First-principles data

Within GW (G₀W₀@r2SCAN), fluorine at the oxygen position (4-fold site) in Ba2Sc2O5 (barium scandium oxide) [Cm] (1/20 substitution) (remark: doubtful: the cell, or its vacuum, may be too small for this result) is found to have a theoretical largest spacing between adjacent energy levels near the Fermi level of 1.683 eV and a theoretical energy gap between occupied and unoccupied states of 1.683 eV. Within DFT-LDA, antimony at the selenium position (site 4 of 5) in Sn4Ge4S3Se5 [Pm] (1/10 substitution) is found to have a theoretical largest spacing between adjacent energy levels near the Fermi level of 0.548 eV and a theoretical energy gap between occupied and unoccupied states of 0.000 eV. A neutral calcium-on-indium antisite in double perovskite Ca2OsInO6 (40-atom host supercell) was studied in BEEF-vdW (remark: not the ground state), where its theoretical largest spacing between adjacent energy levels near the Fermi level equals 0.247 eV and its theoretical energy gap between occupied and unoccupied states equals 0.000 eV. Boron at the zinc position in PbZn3S4 (lead zinc sulfide) [P-43m] (1/12 substitution) was studied in HSE06 hybrid DFT, where its theoretical largest spacing between adjacent energy levels near the Fermi level equals 1.362 eV and its theoretical energy gap between occupied and unoccupied states equals 0.000 eV. A neutral antimony vacancy defect (8-fold site) in Rb6AlSb3 (rubidium aluminum antimonide) [P21/m] (40-atom host supercell) was studied in DFT (PBEsol), where its theoretical largest spacing between adjacent energy levels near the Fermi level equals 0.595 eV and its theoretical energy gap between occupied and unoccupied states equals 0.000 eV. Within DFT (PBEsol), Ca substituting for Rb in CsRb2MgBr5 [Immm] (1 in 8) is found to have a theoretical largest spacing between adjacent energy levels near the Fermi level of 3.439 eV and a theoretical energy gap between occupied and unoccupied states of 0.000 eV. When undoped CaTiO3 (Pnma) is measured, the band gap is 3.3 eV (powder, diffuse reflectance). A neutral oxygen vacancy defect in CaTiO3 (calcium titanium oxide) [R-3] (40-atom host supercell) was studied in HSE12s, where its theoretical largest spacing between adjacent energy levels near the Fermi level equals 3.757 eV and its theoretical energy gap between occupied and unoccupied states equals 2.003 eV. Measurements on SbTeI (phase not stated) find an optical gap of 1.25 eV (along c, E parallel to c). SbTeI [C2/m] was studied in rVV10, where its theoretical largest spacing between adjacent energy levels near the Fermi level equals 0.711 eV and its theoretical energy gap between occupied and unoccupied states equals 0.711 eV.